Calculated properties

We ran r2SCAN+U on Ca3MgFe2(CO3)6 (P-1) and found that its G-modulus is 38 GPa and its tensile modulus is 101 GPa.
When Dy2Pd2In (P4/mbm) is calculated with DFT (r2SCAN), the G-modulus is 35 GPa and the tensile modulus is 95 GPa.
When LuZn3GaO6 (R3m) is calculated with DFT (r2SCAN), the G-modulus is 57 GPa and the tensile modulus is 153 GPa.
When TiV6Mo5 (Cmmm) is calculated with DFT (r2SCAN), the G-modulus is 45 GPa and the tensile modulus is 126 GPa.
When Bi2(SO4)3 (C2/c) is calculated with DFT (r2SCAN), the G-modulus is 28 GPa and the tensile modulus is 69 GPa.
When Pb3Sb8 (R-3m) is calculated with DFT (LDA), the G-modulus is 28 GPa and the tensile modulus is 70 GPa.
When double perovskite Sr2CuTeO6 is calculated with r2SCAN+U, the G-modulus is 55 GPa and the tensile modulus is 146 GPa.
When Y4ZnS3 (R-3m) is calculated with DFT (r2SCAN), the G-modulus is 45 GPa and the tensile modulus is 115 GPa.
We ran DFT (r2SCAN) on Ba2Ga3Sn (Fmmm) and found that its G-modulus is 34 GPa and its tensile modulus is 80 GPa.
When Nb4VO12 (P1) is calculated with r2SCAN+U, the G-modulus is 57 GPa and the tensile modulus is 142 GPa.
When hexagonal close-packed Os is calculated with DFT (r2SCAN), the G-modulus is 281 GPa and the tensile modulus is 692 GPa. In experiments on it, the shear modulus is 275.2 GPa (single crystal, Hill average of measured single-crystal constants) and the Young's modulus is 675.2 GPa (single crystal, Hill average of measured single-crystal constants).
When Tl4Te3Se (I4/mcm) is calculated with r2SCAN+rVV10, the G-modulus is 14 GPa and the tensile modulus is 36 GPa.